First-principles data

With hybrid DFT (HSE06), we obtain for kappa-Ga2O3 (space group Pna21) a calculated bandgap of 4.28 eV. In experiments on Ga2O3 (Pna21), the band gap is 4.9 eV (κ). With hybrid DFT (HSE06), we obtain for α-TeO2 a calculated bandgap of 4.16 eV. In the lab, TeO2 (P41212) shows a band gap of 3.58 eV (powder, 295 K, diffuse reflectance). With DFT (r2SCAN), we obtain for orthorhombic WTcIr2 (space group Pmm2, #25) a calculated bandgap of 0.00 eV. With r2SCAN+rVV10, we obtain for cubic KSbF6 a calculated bandgap of 6.27 eV. Calculations on monoclinic Na2S2 (space group P21/c, #14) with DFT (r2SCAN) yield a calculated bandgap of 2.11 eV. Calculations on parapierrotite (TlSb5S8) with hybrid DFT (HSE06) yield a calculated bandgap of 2.15 eV. Calculations on orthorhombic CsZnPO4 (space group Pnma, #62) with hybrid DFT (HSE06) yield a calculated bandgap of 6.09 eV. With DFT (r2SCAN), we obtain for orthorhombic LiAgBr2 (space group Pmn21, #31) a calculated bandgap of 2.63 eV.